PBE run on CdHg3Te4 [P-43m] (remark: doubtful: it includes the strain energy of another functional's geometry) finished: excess enthalpy over a mechanical mixture of F-43m HgTe and F-43m CdTe = 3.257 meV/atom
PBEsol run on Ti2ReB2 [P4/mbm], Re_Ti^× defect, 30 atoms per supercell finished: density of states within about 0.4 eV of the Fermi energy = 0.290 states/eV per atom
PBEsol run on iron (Fe), (0001) film, thickness ~10 Å, Co replacing the outermost Fe atoms (remark: doubtful) finished: ⟨d_NN⟩ = 2.397 Å, height difference Δz between the highest and lowest atoms = 7.787 Å, distance from a substituted site to the nearest host atom in the film = 2.395 Å
PBE run on europium digermanide (EuGe2) [P6/mmm], (11-20)-oriented surface, 6.6 Å thick film finished: E_surf = 0.6 J/m²
PBEsol run on Sc5InN6 [C2/m], (100)-oriented surface, 9.5 Å thick film finished: ionization potential = 3.5 eV
LDA run on CoNi3Si8 [Pmmm] finished: density of states within about 0.4 eV of the Fermi energy = 0.186 states/eV per atom
PBEsol run on ordered W0.5Mo0.5Si2 [I41/amd], (001)-oriented surface, 3.9 Å thick film finished: density of states within about 0.2 eV of the Fermi energy = 1.126 states/eV per atom
LDA run on Y2Ti2GeSi [P4mm] finished: a-axis lattice constant = 3.959 Å, c = 7.484 Å
rVV10 run on ordered HfS1.5Se0.5 [Cm], sheet, 2-layer stack finished: calculated minimum direct energy gap = 0.954 eV
Stillinger-Weber (force field) run on ordered Mo0.75W0.25S2, sheet (remark: doubtful: the cell and its end members may not have kept one structure) finished: ΔE_mix vs. isostructural 2D WS2 and 2D MoS2 = 0.048 meV/atom
spline MEAM (force field) run on Mo [Im-3m], (110) surface, 19.9 Å film finished: E_surf = 2.6 J/m²; vs observed: Mo (bcc, Im-3m): mean surface energy = 2.2 J/m²
PBEsol run on ZnSiS3 [Cc] finished: minimum atomic pair distance r_min = 2.049 Å
LDA run on TlInS2-II [R-3m], (11-20) surface, 7.7 Å film finished: conduction band minimum below the vacuum level = 4.8 eV
PBE run on Si3Ge2Sn [P3m1] finished: Hill shear modulus = 43.68 GPa, Young's modulus E in the Hill approximation = 107.2 GPa, C11 = 125.0 GPa, C12 = 37.28 GPa, C13 = 29.92 GPa, C33 = 145.3 GPa
PBEsol run on IrPtSi2 [Pmc21], (010)-oriented surface, 6.0 Å thick film finished: ⟨d_NN⟩ = 2.318 Å, distance between the top and bottom atomic planes of the slab = 5.978 Å, minimum atomic pair distance r_min = 2.296 Å
PET-OMAD-S (machine-learned potential) run on Na3As-type sodium antimonide finished: cell volume per atom = 29 Å3/atom; vs observed: volume = 29.48 Å³/atom (diffraction)